{"compound": "CsAgO", "space_group": "Cmcm", "method": "r²SCAN+rVV10", "D_calc [g cm⁻³]": 4.91, "E_hull (compound itself excluded from the hull) [meV/atom]": 49, "cohesive energy [eV atom⁻¹]": 3.10, "experiment": "CsAgO (KAgO type, I-4): density 5.1 g/cm³ (directly measured density)"}
{"compound": "orthorhombic CuRbSe", "space_group": "Cmcm", "method": "r²SCAN+rVV10", "average volume per atom [A^3/atom]": 29.4}
{"compound": "joséite-B (Bi4Te2S)", "system": "substrate: InAs(111)", "method": "rev-vdW-DF2", "lattice mismatch strain with the InAs(111) substrate at the best simple match [%]": 0.9, "misfit strain for the best symmetry-preserving match to InAs(111) [%]": 0.9, "misfit strain for the best simple symmetry-preserving match to InAs(111) [%]": 0.9, "minimum matching area on InAs(111) within 2% lattice mismatch [Å²]": 16}
{"compound": "LiScP2O7", "space_group": "P21", "method": "DFT (r2SCAN)", "average volume per atom [A^3/atom]": 12.5, "experiment": "volume 12.46 Å³/atom (diffraction)"}
{"compound": "orthorhombic RhTaP", "space_group": "Pnma", "method": "DFT (r2SCAN)", "integrated solar absorptance A_sol of an optically flat surface [%]": 48, "−ε_1/ε_2 at 633 nm": 0.00, "R at 633 nm [%]": 53, "light transmittance τ_v of a layer of thickness 10 nm under daylight illumination [%]": 20, "polarization contrast in reflectance at 633 nm [points]": 5}
{"compound": "spinel In2MgSe4", "method": "r²SCAN+rVV10", "remark": "without LO-TO splitting", "ω_max(Γ) [cm⁻¹]": 267}
{"compound": "rhombohedral Mg3P2O8", "space_group": "R3", "method": "DFT (r2SCAN)", "magnetic moment [μB/atom]": 0.00}
{"compound": "tetragonal Fe2Mn2N", "space_group": "P4/mmm", "method": "DFT (PBE)", "ΔE_f [eV atom⁻¹]": -0.08}
{"compound": "hexagonal Zn3Pd2Ca", "space_group": "P6/mmm", "method": "DFT (PBEsol)", "average volume per atom [A^3/atom]": 16.9}
{"compound": "rhombohedral RbBe2BO3F2", "space_group": "R32", "method": "hybrid DFT (HSE06)", "theoretical smallest direct band-gap energy E_g,dir [eV]": 7.95, "experiment": "optical gap 8.18 eV (UV absorption edge)"}
{"compound": "orthorhombic RhNaF4", "space_group": "Cmmm", "method": "DFT (r2SCAN)", "magnetic moment [μB/atom]": 0.00}
{"compound": "ScNb2B2", "space_group": "P4/mbm", "method": "DFT (r2SCAN)", "magnetic moment [μB/atom]": 0.00}